DFT results

Task: estimate the rigid-ion Morse (force field) result for Ba2TiSnO6 (P4/mmm) (+0.5% (001) biaxial strain).
Answer: volume 14 Å³/atom

Task: estimate the DFT (PBEsol) result for Sc2GaAl2N5 (Imm2).
Answer: volume 12 Å³/atom

Task: estimate the DFT-LDA result for ZnSiN2 (P-6m2).
Answer: volume 11 Å³/atom

Task: estimate the DFT (PBE) result for GaPbO2 (P63/mmc).
Answer: volume 20 Å³/atom

When unstrained CuInO2 (R-3m) is measured, the volume is 13.60 Å³/atom (diffraction).
Task: estimate the DFT (PBEsol) result for 2H-CuInO2 (P63/mmc) (+3% uniaxial strain along [0001]).
Answer: volume 14 Å³/atom

Q: What does RPBE give for HfTiO4 (I-4m2)?
A: The volume is 13 Å³/atom.

Q: What does PET-OMAD-S (machine-learned potential) give for Sc2In3Al3N8 (Cmm2)?
A: The volume is 13 Å³/atom.

Q: What does MACE-MPA-0 (machine-learned potential) give for ZnCdAl4O8 (F-43m)?
A: The volume is 10 Å³/atom.

Q: What does DFT-LDA give for VSnSe4 (P-3m1)?
A: The volume is 22 Å³/atom.

Q: What does DFT (PBE) give for NiAuIn2 (P2/m) (-0.75% (100) biaxial strain)?
A: The volume is 20 Å³/atom.

Task: estimate the DFT (PBE) result for PtPdSi (P-62m) (-1% biaxial strain in the (0001) plane).
Answer: volume 15 Å³/atom

Experiment gives unstrained SiO2 (P6222) a volume of 13.23 Å³/atom (diffraction).
Task: estimate the Tersoff (force field) result for SiO2 (P6222) (+1% biaxial strain in the (0001) plane).
Answer: volume 14 Å³/atom

Q: What does rev-vdW-DF2 give for LiAlTe2 (R3m)?
A: The volume is 30 Å³/atom.

Measurements on unstrained In2O3 (R-3c) find a volume of 12.61 Å³/atom (diffraction).
Task: estimate the DFT (PBEsol) result for corundum-type In2O3 (-2.4% (0001) biaxial strain).
Answer: volume 13 Å³/atom

In the lab, CuZn (Pm-3m) shows a volume of 12.77 Å³/atom (diffraction).
Q: What does optB88-vdW give for beta-brass (CuZn)?
A: The volume is 13 Å³/atom.

Task: estimate the DFT (PBEsol) result for MnFeCo3Ni3 (R-3m) (-1.5% (0001) biaxial strain).
Answer: volume 10 Å³/atom

Q: What does r2SCAN meta-GGA give for Ba2CdGeO5 (Pmm2) (at 3 GPa)?
A: The volume is 16 Å³/atom.

Task: estimate the GFN1-xTB (tight binding) result for WMoS4 (P-6m2) (under uniaxial strain of -2% in the [11-20] direction) (remark: doubtful: it relaxed to a cell whose proportions differ from the given one's by over 8%).
Answer: volume 17 Å³/atom

Q: What does PET-OMat-S (machine-learned potential) give for Fe6CuSn4 (R-3m) (at 5 GPa)?
A: The volume is 15 Å³/atom.

Task: estimate the DFT (PBEsol) result for AuAg2In (P-6m2).
Answer: volume 18 Å³/atom

Q: What does DFT (PBE) give for Ni6GaBi (Pmm2) (+3% (010) biaxial strain)?
A: The volume is 13 Å³/atom.

Q: What does SevenNet-l3i5 (machine-learned potential) give for PbCdF4 (P4/mmm)?
A: The volume is 16 Å³/atom.

Q: What does r2SCAN meta-GGA give for Ga5InN6 (P3m1) (+0.5% biaxial strain in the (0001) plane)?
A: The volume is 12 Å³/atom.

Q: What does PBE+D3(BJ) give for Cd2SSe (P3m1) (under uniaxial strain of +3% in the [0001] direction)?
A: The volume is 27 Å³/atom.

Q: What does DFT (PBE) give for Sr2ZrHfO6 (P4mm)?
A: The volume is 14 Å³/atom.

As measured, MgB2 (P6/mmm) has a volume of 9.68 Å³/atom (diffraction).
Q: What does MS2 give for AlB2-type MgB2?
A: The volume is 9 Å³/atom.

Q: What does MACE-MPA-0+D3(BJ) (machine-learned potential) give for Y2CdSe4 (P-6m2)?
A: The volume is 32 Å³/atom.

Q: What does DFT (PBE) give for In4GaPAs4 (I-4m2)?
A: The volume is 28 Å³/atom.

Task: estimate the PET-OMat-S (machine-learned potential) result for Hf3ZrN4 (C2/m) (under uniaxial strain of -2% in the [001] direction).
Answer: volume 12 Å³/atom

Q: What does SevenNet-0 (machine-learned potential) give for Ba2LaSbO6 (C2/m)?
A: The volume is 17 Å³/atom.

Task: estimate the Tersoff (force field) result for Ge3Si13 (Cm) (+0.8% (001) biaxial strain).
Answer: volume 21 Å³/atom

When AlF3 (R-3c) is measured, the volume is 10.92 Å³/atom (diffraction).
Task: estimate the SevenNet-l3i5 (machine-learned potential) result for alpha-AlF3 (R-3c).
Answer: volume 12 Å³/atom